Task: estimate the PBE result for thortveitite (Sc2Si2O7) (space group C2/m).
Answer: lattice constant a 6.551 Å, lattice constant b 8.578 Å and lattice constant c 4.733 Å
When Sc2Si2O7 (C2/m) is measured, a = 6.503, b = 8.498, c = 4.682 Å (structure refinement, on the paper's own axes).

Q: What does MACE-MPA-0+D3(BJ) (machine-learned potential) give for ordered InAl₀.₅Ga₀.₅O₃ (space group R3)?
A: The formation energy is -2.20 eV per atom.

Task: estimate the PET-OMAD-S (machine-learned potential) result for In4AlAs5 (space group R3m).
Answer: bulk modulus 55 GPa

Task: estimate the LDA (VWN) result for the (010) surface of TiSi (space group Cmmm) (8.3 Å film) (remark: doubtful: it includes the strain energy of another functional's geometry).
Answer: surface energy 1.50 J/m²

Task: estimate the PBEsol result for the (110) surface of cubic GaSb (8.8 Å film).
Answer: electron affinity 3.89 eV
In experiments on the (110) surface of GaSb (F-43m), the electron affinity is 4.06 eV (single crystal, (110) face, photoelectric threshold minus gap).

Q: What does PBEsol give for the (010) surface of HfO2 (space group P21212) (5.1 Å film)?
A: The mean distance to the nearest neighbour is 1.962 Å, the distance between the film's outermost nuclei is 4.324 Å and the shortest distance between two atoms is 1.914 Å.

Task: estimate the HSEsol result for the (100) surface of ZrO2 (space group P42/nmc) (3.6 Å film).
Answer: calculated smallest direct gap 5.205 eV
In the lab, ZrO2 (tetragonal, P42/nmc) shows a smallest direct gap of 5.87 eV (film, nanostructure, 5 nm layers in Al2O3 nanolaminate, Al2O3 absorption subtracted, optical transmission and reflection).

Q: What does PBEsol give for the Sb_As (q = 0) defect (site 2 of 2) in ordered InP₀.₂As₀.₄Sb₀.₄ (space group Cm) (30-atom cell)?
A: The mean outward shift of the defect site's first shell of neighbours is 0.135 Å and the largest shift of a host atom is 0.153 Å.

Task: estimate the PBE+D3(BJ) result for the As_S defect in HfSSe (space group P3m1) (1 in 9).
Answer: lattice constant a 3.653 Å, lattice constant c 5.880 Å, mean distance from the doped site to its 3 nearest neighbours 2.653 Å and change in volume per atom -0.939 %

Task: estimate the r2SCAN result for the (001) surface of c-Si (5.4 Å film, hydrogen-capped).
Answer: ionization potential 5.56 eV

Task: estimate the r2SCAN result for Zr₄Co₄Bi₃Sb (space group P-43m) (remark: doubtful: it includes the strain energy of another functional's geometry).
Answer: energy of mixing from ZrCoBi and ZrCoSb in the F-43m structure 2.457 meV/atom

Task: estimate the rev-vdW-DF2 result for WGeSi (space group I4mm).
Answer: density of states within about 0.2 eV of the Fermi level 0.165 states/eV per atom and mean Fermi velocity 4.924 10⁵ m/s